Calculated properties

At the r2SCAN level, CaNiC2 (space group Amm2) shows an energy of formation of -0.26 eV per atom. At the HSE06 level, HgAl2Te4 (space group I-4) shows an energy of formation of -0.52 eV per atom. At the r2SCAN level, SrGeV2O8 (space group C2/m) shows an energy of formation of -2.57 eV per atom. In experiments on Al2O3 (rhombohedral, R-3c), the formation enthalpy is -1675.7 kJ/mol, or -3.4735 eV/atom (298 K). According to HSE06, alumina (space group P-31c) has an energy of formation of -3.06 eV per atom. According to r2SCAN, Nd2SbO2 (space group I4/mmm) has an energy of formation of -2.87 eV per atom. According to PBE, CsNi3S4 (space group P6/mmm) has an energy of formation of -0.60 eV per atom. At the r2SCAN level, Cs3YF6 (space group R-3c) shows an energy of formation of -3.56 eV per atom. According to r2SCAN, K2AuBS4 (space group I4/mcm) (NM calculation) has an energy of formation of -0.82 eV per atom. According to r2SCAN+U, Ra2CrNbO6 (space group Fm-3m) has an energy of formation of -2.98 eV per atom. At the r2SCAN+rVV10 level, RbNaSn2O3 (space group R32) shows an energy of formation of -1.60 eV per atom. At the PBE level, Rb2MgBeF6 (space group Fm-3m) shows an energy of formation of -2.97 eV per atom. At the r2SCAN level, La8LuIr (space group Cmcm) shows an energy of formation of -0.17 eV per atom. According to r2SCAN+U, Li2VIO7 (space group P-1) has an energy of formation of -1.55 eV per atom. According to r2SCAN, La13Rh4Sb9Te4 (space group R3) has an energy of formation of -1.46 eV per atom. According to r2SCAN, NbVF6 (space group P-1) has an energy of formation of -3.20 eV per atom. According to r2SCAN, Li2RuRh3Ga2 (space group Pn-3m) has an energy of formation of -0.38 eV per atom. At the r2SCAN+D4 level, C2H3O2Br (space group P2_1) shows an energy of formation of -0.44 eV per atom. In the lab, Li2Ga (Cmcm) shows a formation enthalpy of -73.8 kJ/mol (by direct reaction calorimetry). According to PBE, Li2Ga (space group Cmcm) has an energy of formation of -0.30 eV per atom. According to r2SCAN+U, NiSnWO6 (space group P312) has an energy of formation of -1.76 eV per atom. At the HSE06+D3 level, Sn2OF2 (space group C2/m) shows an energy of formation of -1.89 eV per atom. According to r2SCAN, Ti2ReNi (space group Fm-3m) has an energy of formation of -0.45 eV per atom. According to r2SCAN, TiRe2Co3P3 (space group Amm2) has an energy of formation of -0.58 eV per atom. According to r2SCAN, RbAlTiO4 (space group P63) has an energy of formation of -3.06 eV per atom. According to PBE, cesium hexachloroniobate(V) (space group F-43m) has an energy of formation of -1.57 eV per atom. According to PBE, LiCaPtSb (space group F-43m) has an energy of formation of -0.77 eV per atom. According to r2SCAN, Ru6IrB3 (space group P6_3mc) has an energy of formation of -0.14 eV per atom. According to PBE, Ta4VGe3B (space group Cmcm) has an energy of formation of -0.41 eV per atom. At the HSE06 level, Sr3CdTa8O24 (space group P2) shows an energy of formation of -2.96 eV per atom. At the PBE level, U4B15 (space group Amm2) shows an energy of formation of -0.38 eV per atom. At the r2SCAN+U level, Mn2FeCl6 (space group P-31m) shows an energy of formation of -1.49 eV per atom. At the r2SCAN level, Mg2TiF6 (space group P42/mnm) shows an energy of formation of -3.59 eV per atom. At the r2SCANh level, Cu4B12S7 (space group I2_12_12_1) shows an energy of formation of -0.38 eV per atom.